DFT results

LaHfNO<sub>2</sub> (space group Pmma), at 2.5 GPa by HSE06@PBE => calculated VBM–CBM gap 2.50 eV [lab value: LaHfNO2 (Pnma) at ambient pressure: band gap = 3.35 eV]
Pb2CdBr6 (space group P-31m), -0.5% uniaxial strain along [11-20] by DSH => calculated VBM–CBM gap 4.38 eV
TiTaCo5Pt (space group Pmm2) by HSEsol => calculated VBM–CBM gap 0.00 eV
BaCaAsH (space group P6<sub>3</sub>mc), with the lattice vectors of BaCaPH by LAK => calculated VBM–CBM gap 2.04 eV
MgZnO<sub>2</sub> (space group Pmmn) by HSE06@PBE => calculated VBM–CBM gap 4.25 eV [lab value: Mg0.5Zn0.5O (alloy): band gap = 4.5 eV (film, metastable solid solution)]
ZrSeTe (space group I2<sub>1</sub>2<sub>1</sub>2<sub>1</sub>), uniaxially strained by -0.5% along [010] by GW (G0W0 from HSE06) => calculated VBM–CBM gap 2.25 eV
Ti2RuSi2 (space group P4/mbm) by HSE06 => calculated VBM–CBM gap 0.00 eV
Sr<sub>5</sub>CaCd<sub>4</sub> (space group P4/mmm), +2% (001) biaxial strain by mBEEF => calculated VBM–CBM gap 0.00 eV
Rh<sub>2</sub>MnIn (space group P4/mmm), parallel spin alignment by r²SCAN => calculated VBM–CBM gap 0.00 eV
ZrCo<sub>2</sub>Ga (space group Fm-3m), with the lattice vectors of ZrPd<sub>2</sub>Ga by PBEsol+SOC => calculated VBM–CBM gap 0.00 eV
MoCu3Co2 (space group P-6m2), on the lattice of MoRu3Co2 by PBEsol+SOC => calculated VBM–CBM gap 0.00 eV
ceria (CeO2) (space group Fm-3m) by SCAN0 => calculated VBM–CBM gap 4.60 eV [lab value: band gap = 3.2 eV (cubic)]
Ba<sub>2</sub>TiOS<sub>3</sub> (space group Immm) by HSE06 => calculated VBM–CBM gap 1.76 eV
W3Pt2Ni (space group P4/mmm) by HSE06 => calculated VBM–CBM gap 0.00 eV
MgCd3Te4 (space group I-42m), -0.75% biaxial strain in the (110) plane by PBEsol+D3(BJ) => calculated VBM–CBM gap 1.09 eV
brookite titanium(IV) oxide by WC => calculated VBM–CBM gap 2.26 eV [lab value: band gap = 3.0 eV (brookite)]
rock-salt neptunium monosulfide, +2.4% (001) biaxial strain by HSE06+SOC => calculated VBM–CBM gap 0.00 eV
C<sub>6</sub>H<sub>12</sub>Se<sub>2</sub> (space group P-1) by optB88-vdW => calculated VBM–CBM gap 1.73 eV
BiAsTe (space group Pnma), with the lattice vectors of BiAsSe by HSE06 => calculated VBM–CBM gap 0.00 eV
Hf<sub>2</sub>SnS<sub>5</sub>Te (space group P3m1) by HSE06+D3(BJ) => calculated VBM–CBM gap 0.00 eV
Bi<sub>2</sub>Se<sub>2</sub>Te (space group R3m), +2% (0001) biaxial strain by HSE06+D3 => calculated VBM–CBM gap 0.67 eV [lab value: unstrained Bi2Se2Te (alloy, R-3m): band gap = 0.25 eV (ARPES at 10-80 K)]
BaAg<sub>2</sub>Ge<sub>3</sub> (space group P6/mmm), with the lattice vectors of BaAg<sub>2</sub>Sn<sub>3</sub> by HSE06 => calculated VBM–CBM gap 0.00 eV
Sc5InN6 (space group P2/m) by LDA => calculated VBM–CBM gap 0.45 eV
Bi<sub>2</sub>OS<sub>2</sub> (space group P4/nmm) by HSE06+D3 => calculated VBM–CBM gap 1.34 eV [lab value: optical gap = 0.99 eV (from a Tauc plot that assumes a direct transition, at an unstated temperature, by diffuse reflectance, on a powder)]
C<sub>7</sub>H<sub>8</sub>O (space group P2<sub>1</sub>) by DD-PBE0 => calculated VBM–CBM gap 6.51 eV
PtPdSi4 (space group R-3m) by HSE06 => calculated VBM–CBM gap 0.00 eV
scandium trichloride (ScCl<sub>3</sub>) (space group Pmmn) by DSH => calculated VBM–CBM gap 6.16 eV
InSb<sub>3</sub>Se<sub>2</sub>Te<sub>4</sub> (space group Imm2) by GGA-PBEsol => calculated VBM–CBM gap 0.00 eV
RhSnTe (space group P2<sub>1</sub>/c) by HSE06 => calculated VBM–CBM gap 0.55 eV
La6Bi3PTe2 (space group C2/m), on the lattice of La6Bi3PSe2 by r²SCAN => calculated VBM–CBM gap 0.00 eV
HgZn<sub>4</sub>Se<sub>4</sub>Te (space group R3m) by GGA-PBEsol => calculated VBM–CBM gap 0.00 eV
Ba<sub>2</sub>SbBr (space group R-3m), with the lattice vectors of Ba<sub>2</sub>BiBr by PBEsol+D3(BJ) (remark: doubtful: it relaxed to a cell whose proportions differ from the given one's by over 8%) => calculated VBM–CBM gap 1.07 eV